DFT results

- ReSnS2Te2 (Imm2), (100) in-plane biaxial strain of +1%: DFT-r2SCAN volume 28 Å³/atom
- scheelite-type AgTcO4 (I41/a): optB88-vdW hole mass (harmonic mean over directions) 2.083 m_e
- B20 CoSi, ε_[001] = -3%, uniaxial: B3LYP (remark: doubtful: the step to a band edge, which was taken from another method's bands, may not hold here) calculated smallest direct gap 0.651 eV
- KAsO2 (R-3m): RPBE (remark: without LO-TO splitting) highest zone-center phonon 412 cm-1
- ordered Sn0.5Si0.5O2 (I-4): DFT-PBEsol calculated smallest direct gap 3.549 eV
- B3 TiC: PET-OMAD-S (machine-learned potential) volume 13 Å³/atom [observed: TiC (Fm-3m): volume 10.13 Å³/atom (diffraction)]
- ScVSi2 (Pmc21), +4.5% uniaxial strain along [001]: DFT-r2SCAN density of states within about 0.2 eV of the Fermi level 0.366 states/eV per atom
- CsW2O6 (Fd-3m), +1% biaxial strain in the (001) plane: DFT-PBEsol (remark: doubtful) density of states within about 0.4 eV of the Fermi level 0.502 states/eV per atom
- NbTi3O8 (Pmm2), +1.5% biaxial strain in the (100) plane: DFT-r2SCAN volume 18 Å³/atom
- Ti2CN (P4/mmm): LAK calculated band gap 0.0 eV
- B4N3As (Pmm2), (100) in-plane biaxial strain of +0.5%: GFN1-xTB (tight binding) calculated band gap 2.2 eV
- ordered In0.75Ga0.25Te0.25Se0.75 (P3m1): DFT-HSE06 calculated smallest direct gap 0.797 eV
- NaH2AlCO5 (Imma), uniaxial [001] strain of +2%, laterally clamped: DFT-PBEsol mean distance to the nearest neighbour 1.346 Å, shortest distance from Na to its first shell of neighbours 2.408 Å, longest distance from Na to its first shell of neighbours 2.464 Å
- ScTaO4 (P-4m2): DFT-r2SCAN (remark: doubtful: it includes the strain energy of another functional's geometry) formation energy -3.3 eV/atom
- Sc (Im-3m): DFT-PBEsol density 3.129 g/cm³, mean distance to the nearest neighbour 3.141 Å, lattice constant a 3.627 Å, mean distance from the Sc site to its 8 nearest neighbours 3.141 Å [observed: a = 3.752 Å (β, bcc, 1623 K); Sc (hexagonal, P63/mmc): density 2992 kg/m³, or 2.992 g/cm³]
- Pb2HfRuO6 (P4/mmm), 5 GPa: PET-OMat-S (machine-learned potential) volume 13 Å³/atom